formula; space group; case; functional; remark; V/N [A^3/atom]; experimental value
CaCu4In; F-43m; +1.5% uniaxial strain along [001]; r²SCAN; -; 15.5; -
TiAuZnSi; Pmmm; -; r2SCAN+SOC; -; 15.1; -
monoclinic SnCu; P21/m; -; HSE06; -; 18.6; SnCu (P63/mmc): volume = 19.33 Å³/atom (diffraction)
Ti2Al; P-62m; -; optPBE-vdW; -; 16.9; -
orthorhombic PdNa2ClBr3; Amm2; -; PBEsol; -; 26.5; -
L12-ordered Pd3Co; -; -; r2SCAN+rVV10; -; 14.1; -
monoclinic CdMg2Ba3O6; C2; -; CAM-B3LYP; -; 17.8; -
trigonal TaSi4C4Sn; P3m1; -; PBEsol; -; 12.8; -
tetragonal Fe8SbAs3; I4mm; -; r²SCAN; -; 14.7; -
rhombohedral Pb4Se3Te; R-3m; -; PBEsol; -; 29.6; -
K2ZnSnTe4; I-42m; -; PBEsol; -; 31.9; -
tetragonal Au2HfSr; P4/mmm; -; OFR2; -; 22.5; -
tetragonal InHg2CuSe4; I-42m; -; PET-OMat-S (machine-learned potential); -; 28.0; -
rhombohedral Bi2HfBa; R-3m; -; HSE06; -; 34.0; -
YMnNiGe2; F222; -; HSE06; doubtful; 17.2; -
rhombohedral HgMg4S2Se3; R3m; -; HSE06; -; 25.5; -
tetragonal CuAg3Cl4; I-42m; -; mBEEF; -; 26.0; -
NbAl2; P6/mmm; -; LDA; -; 15.7; -
trigonal InGaAsSb; P3m1; -; LDA; -; 27.8; -
tetragonal AlBiO3; P4mm; under 10 GPa; r2SCAN+SOC; -; 10.4; -
monoclinic Mg2Si2PSbAs2; C2; -; LDA; -; 23.9; -
tetragonal SnHgAg2S4; I-42m; -; PET-OMAD-S+D3(BJ) (machine-learned potential); -; 23.1; -
Nb2TiMo; C2/m; -; HSE06; -; 16.8; -
monoclinic WOBr3; C2/m; uniaxial strain ε = +1% along [100]; r2SCAN+rVV10; -; 24.9; -
WPtNi2; I-4m2; -; r²SCAN; -; 12.9; -
trigonal SnPd3Mg2; P-3m1; -; r2SCAN+D3(BJ)-ATM; -; 16.2; -
monoclinic SnGaTlHgBr4; Cm; -; PET-MAD-S 1.6 (machine-learned potential); -; 32.6; -
Ag2CdSiSe3Te; Cm; -; vdW-DF-cx; -; 25.9; -
cubic TaKF6; Fm-3m; -; r²SCAN; -; 23.6; -
zinc-blende SiGe; F-43m; -; GFN1-xTB (tight binding); -; 23.1; -
orthorhombic TlAgTe; Pnma; (001) biaxial strain, ε = +0.8%; PET-OMat-S (machine-learned potential); -; 29.1; unstrained TlAgTe (Pnma): volume = 27.44 Å³/atom (diffraction)
Pd2AuSn2; P-3m1; -; WC; -; 19.7; -